{"compound": "Cd2Hg3Se2TeS2", "space_group": "Pm", "method": "r²SCAN", "shortest Te nearest-neighbour distance [Å]": 2.796, "maximum distance from Te to its first-shell neighbors [Å]": 2.833}
{"compound": "CrPt2", "space_group": "Cmcm", "method": "SOGGA", "average DOS within approximately ±0.2 eV of the Fermi level [states/eV per atom]": 1.262, "spin polarization around the Fermi energy [%]": 66.16, "maximum spin magnetic moment on a single atom [μ_B]": 2.453}
{"compound": "bcc tantalum", "method": "PBEsol", "cell volume per atom [Å³ per atom]": 17.7, "measured": "volume = 18.06 Å³/atom (diffraction)"}
{"compound": "Nb3Ru", "space_group": "Pm-3n", "system": "+1% [111] uniaxial strain", "method": "optB88-vdW", "theoretical band gap [eV]": 0.00}
{"compound": "anticotunnite lithium oxide", "method": "LAK", "photon energy at which the absorption coefficient reaches 10 μm⁻¹ [eV]": 7.226, "optical reflectance for 589 nm light [%]": 6.122, "refractive index at 589 nm": 1.657, "imaginary refractive index (589 nm)": 0.000, "refractive index at 193 nm": 1.968, "imaginary refractive index (193 nm)": 0.000, "measured": "Li2O (cubic, Fm-3m): refractive index = 1.644 (at 589 nm, 298 K)"}
{"compound": "Hf2Zr2S7Se", "space_group": "P3m1", "system": "-1% [0001] uniaxial strain", "method": "mTASK", "theoretical direct band gap [eV]": 1.862}
{"compound": "KTaO3", "space_group": "Pm-3m", "system": "+1% biaxial strain in the (110) plane", "method": "LMBJ", "theoretical band gap [eV]": 3.61, "measured": "unstrained KTaO3 (perovskite, Pm-3m): band gap = 3.5 eV (approximate)"}
{"compound": "C4H4Br2", "space_group": "P-1", "system": "using the C4H4I2 cell parameters", "method": "HSE06+D3", "theoretical direct band gap [eV]": 4.203}
{"compound": "CrRhPd6", "space_group": "P4/mmm", "method": "r²SCAN", "remark": "doubtful", "E_f [eV/atom]": -0.04}
{"compound": "YPd2Bi", "space_group": "Pm-3m", "method": "r²SCAN", "total energy with respect to the Fm-3m-ordered phase [meV per atom]": 115.6}
{"compound": "Pt2Pd3Si4", "space_group": "P3m1", "method": "PBEsol+SOC", "cell volume per atom [Å³ per atom]": 15.8}
{"compound": "SrHg5P4", "space_group": "P-3m1", "method": "MACE-MPA-0 (machine-learned potential)", "cell volume per atom [Å³ per atom]": 24.6}